DFT (r2SCAN) predicts that Li5SrPt in P4/mmm has a total magnetic moment per atom of 0.0 μ_B/atom.
r2SCAN+rVV10 gives NaZnP in F-43m a heat of formation of -0.3 eV per atom.
DFT (PBEsol) predicts that cubic TiCo2Be intermetallic in #225 has an electron-phonon resistivity at 300 K of 12 uOhm cm.
DFT (r2SCAN) predicts that monoclinic TiNbS4 (titanium niobium sulfide) in #10 has a flat-surface solar absorptance of 63 %, a T_vis (daylight, 200 nm thick film) of 0.0 %, an intermediate-to-maximum principal plasma frequency ratio of 0.89, a R at 555 nm of 36 %, a plasmonic FOM (−Re ε/Im ε) at 555 nm of 0.00 and a reflectance contrast between polarisations at 555 nm of 19 points.
DFT (r2SCAN) predicts that Li3ScC4 in Immm has a density of 1.99 g cm⁻³, an atomization energy per atom of 4.85 eV per atom and a density of states at the Fermi level of 0.364 per eV per atom.
hybrid DFT (HSE06) predicts that ZnAl2Se4 in Fd-3m has a calculated E_g^dir of 2.57 eV. When ZnAl2Se4 (I-4) is measured, the band gap is 3.52 eV (13 K, optical energy gap).
DFT (r2SCAN) predicts that tetragonal AlNaO4Si in #82 (remark: without LO-TO splitting) has an ω_max(Γ) of 973 1/cm.
r2SCAN, harmonic predicts that tetragonal Ta2O5 (tantalum oxide) in #82 has a r2SCAN frequency of the lowest optical mode at Γ (negative values denote imaginary frequencies) of 36 1/cm, a r2SCAN wavenumber of the highest optical mode at Γ excluding the non-analytical term of 1021 1/cm, a lowest cell-doubling phonon frequency (r2SCAN, negative if imaginary) of 30 1/cm, a max. imag. phonon freq. (r2SCAN, listed as negative, 0 if none) of 0 1/cm, a maximum phonon frequency (r2SCAN) of 1059 1/cm and an average phonon frequency (r2SCAN) of 372 1/cm.
r2SCAN+rVV10 with independent particles and HSE06's gap, where absorption reaches 1 per μm gives trigonal Tl2ZrF6 (thallium zirconium fluoride) in #164 (gap: HSE06, wavelength: 180, thickness: 500) (remark: by direct transitions alone, 0.26 eV above the indirect gap) a photon energy at α = 1 × 10⁴ cm⁻¹ of 6.24 eV.
r2SCAN+rVV10 gives hexagonal PrPt4B (praseodymium platinum boride) in #191 a current spin polarization P (majority minus minority) of 0.0 %, an RMS Fermi velocity v_F,rms of 5.94 10⁵ m/s, a smallest principal plasma frequency of 2.67 eV, a product of bulk resistivity and electron mean free path of 20.5 10⁻¹⁶ Ω m², a ρλ figure of merit along the optimum axis of 10.9 10⁻¹⁶ Ω m² and a ρ_0λ along the worst transport axis of 36.7 10⁻¹⁶ Ω m².
DFT (r2SCAN) gives hexagonal Ti2Mo intermetallic in #191 a max. atomic moment of 0.49 Bohr magnetons, a magnetization of 0.00 T, a magnitude of the spin polarisation of the Fermi-level density of states of 0.0 % and an energy gain of the FM state over the most stable alternative spin configuration of -24.8 meV per magnetic atom.
r2SCAN+D4 gives orthorhombic GeS in #63 a total magnetic moment per atom of 0.0 μ_B/atom.
r2SCAN, static, by perturbation theory predicts that rhombohedral KNbMoO6 (potassium niobium molybdenum oxide) in #160 has a static Kurtz–Perry effective NLO coefficient d_KP of 27.71 pm/V and a maximum static SHG coefficient for parallel polarizations of 37.01 pm/V.
DFT (r2SCAN) predicts that ZrTaNi6 in P-6m2 has an electron-phonon resistivity at 300 K of 24 uOhm cm.
r2SCAN+rVV10 predicts that tetragonal AsFSrZn in #129 has a static dielectric constant of 15.
DFT (r2SCAN) predicts that tetragonal CaTiN2 (calcium titanium nitride) in #129 has an electron DOS mass of 1.13 m_e, a minimum directional electron effective mass of 0.23 m_e, an energy separation to the next conduction band at the CBM of 1.80 eV, a DOS effective mass m_d* for holes of 1.23 m_e, a hole effective mass in the lightest direction of 0.43 m_e and a m_h* along the heaviest direction of 1.70 m_e.